Computed values

1. CuNiMnO4 (#95), temperature: 300, grain: 20: Boltzmann equation in the hybrid HSE06 (remark: without scattering by spins) average lattice thermal conductivity at 300 K from the Boltzmann transport equation (HSE06) 3.32 W/(m·K), smallest eigenvalue of κ_lat (HSE06, phonon BTE, T = 300 K) 2.84 W/(m·K), κph anisotropy ratio (max/min, 300 K, HSE06-BTE) 1.51, κl,avg (HSE06, T = 300 K, grain size 20 nm) 2.02 W/(m·K)
2. BaZn2O3 (#36): vdW-DF3-opt2 V/N 15.0 Å^3/atom
3. AgMg2InS4 (Cm): Boltzmann equation in r2SCAN+rVV10 Wigner coherence term as a fraction of the total lattice thermal conductivity at 300 K (r2SCAN, Boltzmann transport) 8.99 %, lattice thermal conductivity anisotropy ratio κ_max/κ_min at 300 K (BTE, r2SCAN) 2.47, smallest eigenvalue of the κL tensor at 300 K (r2SCAN-BTE) 0.95 W/(m·K), mean relative phonon linewidth at 300 K (dispersion-corrected r2SCAN) 3.4 %, average lattice thermal conductivity at 300 K from the Boltzmann transport equation with r2SCAN 1.61 W/(m·K)
4. TlGaTe2 (thallium gallium ditelluride) (#140): perturbation theory (r2SCAN) high-frequency dielectric constant used as input to AMSET 11.1
5. Ga2Te5 (digallium pentatelluride) (#87): an optimally tuned hybrid (PBE-based, with a spin-orbit correction) calculated lowest direct band gap minus fundamental band gap from the optimally tuned hybrid 0.03 eV
6. AcMg (#221): DFT (r2SCAN) modulus of elasticity in shear 21 GPa, tensile modulus 51 GPa
7. CaFe2O4-type strontium yttrate: HSE06, of the electrons alone, at long wavelengths Δn 0.044, refraction index 1.916
8. Ag2S3 (#15): hybrid DFT (HSE06) ε(0) 7.3
9. 2H-cadmium diiodide: r2SCAN+rVV10 splitting between the lowest and next conduction bands at the conduction band minimum 2.76 eV, minimum splitting between the top two valence bands near the VBM 0.00 eV, minimum eigenvalue of the hole effective-mass tensor 0.69 m_0, hole effective mass in the heaviest direction 2.44 m_0, depth of the highest opposite-spin valence state below the valence band maximum 0.00 eV, energy separation between the highest and second-highest valence bands at the VBM k-point 0.25 eV
10. CaMg2N2 (calcium magnesium nitride) (#164): hybrid DFT (HSE06) calculated direct band gap 3.30 eV; vs measured: band gap = 3.2 eV (trigonal P-3m1, powder, 300 K, diffuse reflectance)
11. (010)-oriented Sc3IrZn2 surface (#65): DFT (r2SCAN) surface energy 1.51 J/m2
12. 1T-iridium ditelluride: vdW-DF3-opt2 E_f -0.24 eV atom⁻¹
13. (10-10)-oriented CoGa2Al6 surface (#189), non-spin-polarized: DFT (r2SCAN) surface energy 0.93 J/m2
14. Sr4Ag3Zn (#25): DFT (r2SCAN) modulus of elasticity in shear 13 GPa, tensile modulus 35 GPa
15. (110)-oriented LHO pyrochlore surface: DFT (r2SCAN) surface energy 1.23 J/m2
16. Pd3AgBi (#11): DFT (PBEsol) V/N 16.8 Å^3/atom
17. Sr3Sn2O7 (Cmc21): hybrid DFT (HSE06) E_f -2.37 eV atom⁻¹
18. Ti3Sn7O20 (#65), gap: own, wavelength: 633, height: 127: r2SCAN, with independent particles highest principal refractive index n_max (633 nm) 2.38
19. InSe2 (#12): HSE06+D3 calculated direct band gap 1.09 eV, calculated band-gap energy (incl. SOC) 0.91 eV, density 6.07 g/cm3, energy relative to competing phases 40 meV/atom
20. GdRu3B2 (P6/mmm), (10-10) surface: DFT (r2SCAN) surface energy 2.27 J/m2
21. DyRuGa3 (Pm-3m): r2SCAN, from the optical spectrum plasma frequency ωp of the free electrons 3.52 eV
22. La4Pt2I3 (#164): HSE06+D3 E_f -1.36 eV atom⁻¹
23. K2NaMnO4 (#11): HSE06, on the structure from r2SCAN+U, of the electrons alone, at long wavelengths refraction index 1.638, Δn 0.032
24. spinel CdSc2Se4: r2SCAN's bands fitted to HSE06's (with spin-orbit coupling) SOC-included HSE06 gap of the input bands 1.20 eV
25. Rb3BS3 (#14): DFT (r2SCAN) V/N 30.2 Å^3/atom; vs measured: volume = 29.69 Å³/atom (diffraction)
26. Ba2AlGe2 (#131): DFT (r2SCAN) bulk modulus B under hydrostatic conditions 37 GPa, highest Γ-point phonon frequency without LO–TO splitting 290 1/cm
27. HfSnO3 (R-3): strained cells' levels (r2SCAN, without spin-orbit coupling) deformation potential E_def of the valence band 2.7 eV
28. CaCd4O5 (I4/m): DFT (r2SCAN) lattice thermal conductivity along the most conductive direction at 300 K (BTE, r2SCAN) 7.62 W/(m·K)
29. Cd3BeS4 (#31): DFT (r2SCAN) density 4.47 g/cm3, energy relative to competing phases 23 meV/atom, energy of cohesion 3.23 eV atom⁻¹
30. Re3Fe13 (Amm2), (011) surface: DFT (r2SCAN) surface energy 2.78 J/m2
31. Cd3In2S6 (#146): DD-r2SCANH with spin-orbit coupling DD-r²SCANH Eg(min. direct) − Eg(fundamental) 0.01 eV
32. ZrCoP (#62): DFT (r2SCAN) V/N 13.8 Å^3/atom